{"formula": "KRbSb2S4", "sg": "C2", "xc": "DFT (LDA)", "hole mass (harmonic mean over directions) [m_e]": 1.362}
{"formula": "BaAl2Ga2", "sg": "I4/mmm", "case": "on the lattice of BaAl2Sn2", "xc": "DFT-PBEsol", "resistivity times mean free path, ρλ (along c) [10⁻¹⁶ Ω m²]": 42.39}
{"formula": "Cd3MgS4", "sg": "P-43m", "xc": "DD-r²SCANH", "computed smallest direct gap [eV]": 3.325}
{"formula": "InNaRbKF6", "sg": "F-43m", "xc": "DFT-r2SCAN", "mean electron effective mass [electron masses]": 0.58}
{"formula": "CrBa2SbSO5", "sg": "I4mm", "xc": "SevenNet-0 (machine-learned potential)", "volume [Å³ per atom]": 15.3}
{"formula": "C54 Al2Ru", "xc": "PET-MAD-S 1.6 (machine-learned potential)", "remark": "without LO-TO splitting", "highest zone-center phonon frequency [cm⁻¹]": 465}
{"formula": "Cu2Cd3Zr3", "sg": "P-62m", "xc": "BLYP", "remark": "doubtful: it includes the strain energy of another functional's geometry", "formation energy [eV per atom]": -0.03}
{"formula": "In5NP3As", "sg": "R3m", "xc": "DFT (LDA)", "formation energy [eV per atom]": -0.09}
{"formula": "InGeTe2", "sg": "R-3m", "xc": "DFT-HSE06", "lowest optical phonon at the zone centre (negative if imaginary) [cm⁻¹]": 38.51}
{"formula": "NbAlO4", "sg": "I-4m2", "case": "initial space group I-4m2", "xc": "MACE-MPA-0 (machine-learned potential)", "bulk modulus [GPa]": 161}
{"formula": "Ga2InTe2Se", "sg": "Cm", "case": "(001) biaxial strain, ε = -3%", "xc": "rVV10", "volume [Å³ per atom]": 31.1}
{"formula": "A15 IrMo3", "case": "+1% [111] uniaxial strain", "xc": "DFT (LDA)", "computed band gap [eV]": 0.00, "experimental value": "unstrained IrMo3 (Pm-3n): band gap 0 eV (a metal, no gap)"}
{"formula": "MgRbAsBr5Cl", "sg": "P1", "xc": "DFT-PBEsol", "static dielectric constant": 9.8}
{"formula": "SnHf2S3Te3", "sg": "P3m1", "xc": "DFT (LDA)", "computed band gap [eV]": 0.00}
{"formula": "InSb", "case": "+3.6% [110] uniaxial strain, lateral dimensions fixed", "xc": "PET-MAD-S 1.6 (machine-learned potential)", "lowest optical phonon at the zone centre (negative if imaginary) [cm⁻¹]": 163.2}
{"formula": "V2S3", "sg": "R-3c", "case": "at 6 gigapascals", "xc": "GAM", "computed band gap [eV]": 0.00}